Calculated properties

r2SCAN+rVV10 gives C38H16Cl8O4S4 (P-1, triclinic) an atomic volume of 12.5 Å³/atom. r2SCAN+rVV10 predicts that BaHfSe3 (C2221, orthorhombic) has an atomic volume of 28.0 Å³/atom. r2SCAN+U predicts that Li2CuCoF6 (P21/c) has an atomic volume of 10.2 Å³/atom. r²SCAN gives Sr2GaO3Cl (P4/nmm) an atomic volume of 15.7 Å³/atom. r2SCAN+rVV10 predicts that Br6NaSbTl2 (P21/c, monoclinic) has an atomic volume of 32.0 Å³/atom. r2SCAN+rVV10 gives C8H20Cl4N2Pb (P21/c, monoclinic) an atomic volume of 10.8 Å³/atom. r2SCAN+U+rVV10 gives Br8CrIn2 (C2/m, monoclinic) an atomic volume of 32.4 Å³/atom. r²SCAN predicts that ordered Sc2AgIn0.5Al0.5 (R-3m, rhombohedral) has an atomic volume of 20.6 Å³/atom. r²SCAN predicts that AuMgMn2N (P4/mmm, tetragonal) has an atomic volume of 13.8 Å³/atom. r²SCAN gives Hf3N (P6322, hexagonal) an atomic volume of 17.4 Å³/atom. r²SCAN gives Co3FeSc2 (R-3m, rhombohedral) an atomic volume of 13.9 Å³/atom. r²SCAN gives SrCaGaAl (Amm2) an atomic volume of 30.1 Å³/atom. r²SCAN gives Ge2LaMg (I41/amd, tetragonal) an atomic volume of 22.9 Å³/atom. r2SCAN+U predicts that NiO8Pu2 (C2/m, monoclinic) has an atomic volume of 12.4 Å³/atom. r2SCAN+rVV10 gives Cr4SnTe8 (R-3m) an atomic volume of 28.7 Å³/atom. r²SCAN predicts that Mo5V3 (Im-3m, cubic) has an atomic volume of 14.6 Å³/atom. r²SCAN gives IKO6Sr2 (P21/c, monoclinic) an atomic volume of 15.3 Å³/atom. r²SCAN gives ordered CaMg0.5Zn1.5Ag2 (P-4m2, tetragonal) an atomic volume of 20.8 Å³/atom. r²SCAN gives ordered Ni3Ga0.5Al0.5 (P4/mmm, tetragonal) an atomic volume of 11.0 Å³/atom. r²SCAN gives In9Pt4Sc11 (Cmmm, orthorhombic) an atomic volume of 21.0 Å³/atom. r²SCAN predicts that CrSn2 (Fddd) has an atomic volume of 21.6 Å³/atom. In experiments on CrSn2 (Fddd), the volume is 19.68 Å³/atom (diffraction). r²SCAN predicts that PtY3 (Cmcm, orthorhombic) has an atomic volume of 28.0 Å³/atom. r2SCAN+rVV10 predicts that AgRbSe (P63/mmc, hexagonal) has an atomic volume of 28.8 Å³/atom. r²SCAN gives BaRh2Si (Pmmn, orthorhombic) an atomic volume of 21.0 Å³/atom. r²SCAN gives Tb2Tl (Pmmn, orthorhombic) an atomic volume of 28.2 Å³/atom. As measured, Tb2Tl (P63/mmc) has a volume of 27.81 Å³/atom (diffraction). r2SCAN+U predicts that Mg(VO)2(PO4)2·4H2O (I4/m) has an atomic volume of 9.7 Å³/atom. r2SCAN+U gives MoO6TaV2 (R3, rhombohedral) an atomic volume of 11.3 Å³/atom. r²SCAN predicts that CLa6Rh2 (P21/c, monoclinic) has an atomic volume of 28.3 Å³/atom. r2SCAN+rVV10 gives K8O6Pa (R-3, rhombohedral) an atomic volume of 26.3 Å³/atom. r²SCAN predicts that ordered Ba0.2Ca0.8Zn (P4/mmm, tetragonal) has an atomic volume of 26.0 Å³/atom. r²SCAN predicts that Ba4Nd2Cu2O9 (P-4n2) has an atomic volume of 16.3 Å³/atom. When Ba4Nd2Cu2O9 (P-4n2) is measured, the volume is 16.60 Å³/atom (diffraction). r2SCAN+rVV10 gives AlCl4NS2 (Pnma, orthorhombic) an atomic volume of 25.5 Å³/atom. Experimentally, AlCl4NS2 (Pnma) has a volume of 27.51 Å³/atom (diffraction).